HSE run on monoclinic TaBiBa2O6, -3% [010] uniaxial strain (remark: doubtful) finished: hole conductivity effective mass (directional harmonic mean) = 0.402 m_e
rVV10 run on cubic CSe2 (Pa-3, #205), 3 GPa (remark: doubtful) finished: electron effective mass = 1.68 m_e
r²SCAN run on Ca2CdH6 (I4/mmm) finished: calculated density = 3.217 g/cm3, average nearest-neighbor distance ⟨dNN⟩ = 2.079 angstrom, lattice constant a = 3.954 angstrom, unit cell dimension c = 13.11 angstrom, mean distance d_avg of the 4 nearest atoms from the Ca site = 2.279 angstrom
GGA-PBEsol run on monoclinic Si2CO6 (C2, #5), biaxially strained by +0.5% in the (001) plane finished: calculated min. direct gap = 6.255 eV
rev-vdW-DF2 run on Hf2TiS4Se2 (Cm), +1% biaxial strain in the (001) plane finished: strain energy Es = 1.916 meV per atom, mean in-plane stress (negative in compression) = 1.507 GPa
r²SCAN run on hexagonal PdSrP (P63/mmc, #194) finished: calculated band-gap energy = 0.00 eV
HSE run on monoclinic Al2Zn2SiGeO8F2 (C2, #5) finished: cell volume per atom = 10.3 Å³/atom
HSE06+D3 run on tetragonal LiO2Br (P42/ncm, #138) finished: cell volume per atom = 14.3 Å³/atom
rev-vdW-DF2 run on monoclinic InTeCl (C2/m, #12) (remark: doubtful: the cells may differ in a second way, such as a distortion that only some of them made, so their differences needn't come from the stated change) finished: hole conductivity effective mass (directional harmonic mean) = 0.375 m_e
SG4 run on orthorhombic Cd2HgTe3 (Imm2, #44) finished: Voigt–Reuss–Hill shear modulus = 13.54 GPa, Young's modulus (Voigt–Reuss–Hill average) = 36.60 GPa, Voigt-Reuss-Hill Poisson ratio ν_VRH = 0.352, longitudinal sound velocity vl (polycrystalline) = 3.014 km s⁻¹, isotropic aggregate VS = 1.442 km s⁻¹
HSE run on TaRuFeTl (F-43m) finished: longitudinal sound velocity vl (polycrystalline) = 5.064 km s⁻¹, isotropic aggregate VS = 2.780 km s⁻¹, Debye temperature from elastic wave velocities = 371.4 K
GGA-PBEsol run on hexagonal GaNiTi (P-62m, #189) finished: cell volume per atom = 13.5 Å³/atom [lab value: volume = 14.08 Å³/atom (diffraction)]
EAM (force field) run on tetragonal NiTa3W2 (P4/mmm, #123) finished: lowest zone-center optical phonon frequency (negative if imaginary) = 76.37 cm-1
HSE run on cubic AlTlCs2Cl6 (Fm-3m, #225), biaxially strained by +0.75% in the (111) plane finished: calculated band-gap energy = 4.85 eV
r²SCAN run on TaHfS2Se2, isolated sheet, in-plane strain: +4.8%, biaxial finished: electron work function = 5.03 eV
PET-OMAD-S (machine-learned potential) run on triclinic Ag3LiC4N4S4 (P1, #1) finished: formation energy per atom = 0.12 eV/atom
GGA-PBEsol run on trigonal Bi2LaCu2Ag (P-3m1, #164) finished: cell volume per atom = 21.8 Å³/atom
PET-OMAD-S (machine-learned potential) run on ZnCN2 (I-42d) finished: formation energy per atom = -0.12 eV/atom
PET-OMat-S (machine-learned potential) run on Fe7Sn (I4/mmm) finished: Voigt–Reuss–Hill shear modulus = 59.35 GPa, Young's modulus (Voigt–Reuss–Hill average) = 153.8 GPa, elastic stiffness coefficient c11 = 221.3 GPa, elastic stiffness coefficient c12 = 48.20 GPa, elastic stiffness coefficient c13 = 109.2 GPa, elastic stiffness coefficient c33 = 153.2 GPa
GGA-PBEsol run on tetragonal Cu4Ti3 (I4/mmm, #139), -1.5% [110] uniaxial strain finished: N(E) within ~0.2 eV of EF = 0.541 states/eV per atom, spin polarization near the Fermi level = 2.65 %, maximum local spin moment = 0.231 μ_B, strain energy Es = 2.445 meV per atom, longitudinal stress in uniaxial tension (+) or compression (−) = -3.435 GPa [lab value: unstrained Cu4Ti3 (I4/mmm): ordered moment = 0.17 μB (single crystal, for Ti, 5 K, single-crystal neutron diffraction)]
GGA-PBEsol run on monoclinic CoRh5 (P2/m, #10), magnetic ordering: 120° spiral finished: calculated band-gap energy = 0.00 eV
GGA-PBEsol run on cubic Co3Cr (Pm-3m, #221) finished: elastic stiffness coefficient c44 = 216.9 GPa, Voigt-Reuss-Hill Poisson ratio ν_VRH = 0.254, longitudinal sound velocity vl (polycrystalline) = 7.468 km s⁻¹, isotropic aggregate VS = 4.290 km s⁻¹, Debye temperature from elastic wave velocities = 656.4 K
r2SCAN-L run on cubic AlIrZrBe (P-43m, #215) (remark: doubtful: it includes the strain energy of another functional's geometry) finished: relative energy E_rel (reference: F-43m ordering) = 127.9 meV per atom
r²SCAN run on trigonal CrZnRbF6 (P312, #149) finished: cell volume per atom = 16.3 Å³/atom